- orthorhombic Zn₂BaAs₂: r²SCAN volume per atom 23.3 Å^3/atom; vs measured: volume 23.19 Å³/atom (diffraction)
- NiWO4 [P2/c]: BEEF-vdW volume per atom 11.1 Å^3/atom; vs measured: volume 10.65 Å³/atom (diffraction)
- C40 VSi2 [P6422]: BLYP volume per atom 13.4 Å^3/atom; vs measured: volume 12.82 Å³/atom (diffraction)
- BaTi5O11 [P21/c]: DFT-LDA volume per atom 11.3 Å^3/atom; vs measured: volume 11.77 Å³/atom (diffraction)